| compound | symmetry | theory | remark | result | measured |
|---|---|---|---|---|---|
| 4H-GaSe | - | HSE06+D3 | - | calculated Eg^dir 1.63 eV; volumetric mass density 5.21 g/cm³; decomposition energy (negative if stable) -88 meV/atom | GaSe (P63mc): band gap 2.3 eV (film, 3 layers, 77 K, scanning tunnelling spectroscopy); GaSe (hexagonal, P63/mmc): density 5.03 g/cm³ |
| promethium bismuth oxide (Pm₄Bi₂O₉) | No. 8 | r2SCAN | - | formation enthalpy -2.87 eV/atom | - |
| lithium nickel antimonide (Li₅NiSb₂) | No. 115 | r2SCAN | - | volumetric mass density 4.41 g/cm³; decomposition energy (negative if stable) 81 meV/atom; E_coh per atom 2.76 eV/atom; total density of states (TDOS) at EF 0.35 per eV per atom | - |
| (H₃O)Na₃(SO₄)₂·H₂O | No. 1 | r2SCAN | - | volumetric mass density 2.28 g/cm³; decomposition energy (negative if stable) 29 meV/atom; E_coh per atom 4.00 eV/atom | - |
| cobalt rhodium hydride (Co₄RhH) | No. 87 | r2SCAN | - | largest local moment 1.93 μB; magnetization 1.59 T; absolute spin polarisation at the Fermi level 73 %; lowest energy among non-FM spin configurations, referenced to FM 79 meV per magnetic atom | - |
| europium indium tantalum oxide (Eu₂InTaO₆) | No. 14 | r2SCAN | - | volumetric mass density 8.68 g/cm³; E_coh per atom 6.12 eV/atom | - |
| cesium rubidium potassium antimonide (Cs₂RbK₃Sb₂) | No. 115 | r2SCAN | - | cell volume per atom 41.3 Å^3/atom | - |
| Pb2FeReO6 | I4/mmm | r2SCAN+U | - | cell volume per atom 12.8 Å^3/atom | - |
| ScSbTe | No. 129 | PBEsol, Reuss's bound at 300 K | - | PBEsol Reuss bulk modulus KR at 300 K 68 GPa | - |
| Ag₃BiS₂Cl₂ | No. 166 | r2SCAN+rVV10 | - | net spin moment 0.00 Bohr magnetons per atom | - |
| NaCr₅Te₆Se₂ | No. 12 | r2SCAN | - | largest local moment 3.05 μB; magnetization 0.49 T; absolute spin polarisation at the Fermi level 100 %; lowest energy among non-FM spin configurations, referenced to FM 11 meV per magnetic atom | - |
| intermetallic YMnNi₄ | No. 216 | r2SCAN | - | largest local moment 4.14 μB; magnetization 0.80 T; absolute spin polarisation at the Fermi level 73 % | - |
| thallium calcium tantalum oxide (TlCa₂TaO₆) | No. 14 | r2SCAN+rVV10 | - | cell volume per atom 12.8 Å^3/atom | - |
| barium tungsten oxide (BaWO₄) | No. 180 | r2SCAN | - | volumetric mass density 4.63 g/cm³; decomposition energy (negative if stable) 72 meV/atom; E_coh per atom 6.36 eV/atom | BaWO4 (tetragonal, I41/a): density 6.35 g/cm³ |
| PrFe₂SiC | No. 63 | PBE | 4f moments left out | net spin moment 0.00 Bohr magnetons per atom | - |
| Na4TiO4 | P-1 | PBE | - | cell volume per atom 14.5 Å^3/atom | - |
| Ba₂PBr | No. 166 | r2SCAN | - | volumetric mass density 4.25 g/cm³; decomposition energy (negative if stable) -82 meV/atom; E_coh per atom 4.05 eV/atom | density 4.33 g/cm³ (anti-α-NaFeO2 type) |
| vanadium manganese iron silicide (VMnFeSi) | No. 216 | r2SCAN | - | formation enthalpy -0.41 eV/atom | - |
| Mn4SeS3 | P-6m2 | r2SCAN | - | largest altermagnetic band splitting 0.32 eV; average altermagnetic spin splitting 0.062 eV; energy of the lowest non-altermagnetic order relative to the lowest altermagnetic order 58.0 meV per magnetic atom | - |
| KBaPtSb | Ama2 | PBEsol | - | formation enthalpy -0.64 eV/atom | - |
| AlBO₃ | No. 33 | r2SCAN | - | volumetric mass density 3.70 g/cm³; decomposition energy (negative if stable) 54 meV/atom; E_coh per atom 6.57 eV/atom | - |
| potassium sodium antimonide (KNa₂Sb) | No. 225 | r2SCAN with spin-orbit coupling | - | electronic band gap Eg at the r²SCAN+SOC level 1.27 eV | band gap 1.0 eV (cubic, p-type photocathode) |
| potassium zinc antimonide (K₄Zn₃Sb₃) | No. 160 | r2SCAN+rVV10 | - | volumetric mass density 3.42 g/cm³; E_coh per atom 2.15 eV/atom; total density of states (TDOS) at EF 0.166 per eV per atom | - |
| copper beryllium carbide (CuBe₈C₄) | No. 221 | r2SCAN+rVV10 | - | formation enthalpy 0.28 eV/atom | - |